{"formula": "cubic HfPtSi", "sg": "F4̄3m", "xc": "DFT-LDA", "mean electron mass [m_e]": 1.04}
{"formula": "FeNbF6", "sg": "Fm-3m", "case": "-0.5% biaxial strain in the (001) plane", "xc": "MVS", "density of states within about 0.2 eV of the Fermi level [states/eV per atom]": 0.600, "spin polarisation near the Fermi level [%]": -100, "largest spin moment on one atom [μB]": 3.807}
{"formula": "rhombohedral CGeSi₈", "sg": "R3m", "xc": "HSE12", "density of states within about 0.2 eV of the Fermi level [states/eV per atom]": 0.016}
{"formula": "hexagonal AlSiTi", "sg": "P6̄2m", "case": "constrained to the ScAlSi lattice", "xc": "SG4", "density of states within about 0.2 eV of the Fermi level [states/eV per atom]": 0.873}
{"formula": "RhSn2", "sg": "Fm-3m", "xc": "rev-vdW-DF2", "volume [Å³/atom]": 22.6, "measured": "RhSn2 (I4/mcm): volume = 19.25 Å³/atom (diffraction)"}
{"formula": "cubic CoGa", "sg": "P2₁3", "xc": "DFT (PBEsol)", "density of states within about 0.2 eV of the Fermi level [states/eV per atom]": 0.919, "spin polarisation near the Fermi level [%]": -20.42, "largest spin moment on one atom [μB]": 0.403}
{"formula": "orthorhombic CdMgSe₂Te₄Zn₄", "sg": "C222", "case": "[100], [010] shear strain component = +3.6%", "xc": "r2SCAN meta-GGA", "remark": "without LO-TO splitting", "top optical phonon [cm-1]": 287}
{"formula": "orthorhombic ZnGeN2", "sg": "Pna21", "case": "+2.25% biaxial strain in the (001) plane", "xc": "HSE06 hybrid DFT", "computed smallest direct gap [eV]": 3.066, "measured": "unstrained ZnGeN2 (Pna21): band gap = 3.2 eV (powder, diffuse reflectance at room temperature)"}
{"formula": "tetragonal MgTe₂Zn", "sg": "P4̄m2", "case": "superlattice period 3 + 3", "xc": "HSE06 hybrid DFT", "computed band gap [eV]": 2.57}
{"formula": "rhombohedral MgSe₂", "sg": "R3̄m", "case": "+2.4% (0001) biaxial strain", "xc": "SCAN", "energy relative to the unstrained cell [meV/atom]": 7.945, "mean in-plane stress, positive in tension [GPa]": 2.166}
{"formula": "GaAlPSb", "sg": "Pmc21", "xc": "PET-OMAD-S (machine-learned potential)", "energy of formation [eV/atom]": -0.25}
{"formula": "monoclinic As₄Cd₃O₁₄Zn", "sg": "C2", "xc": "MACE-MPA-0 (machine-learned potential)", "energy of formation [eV/atom]": -1.41}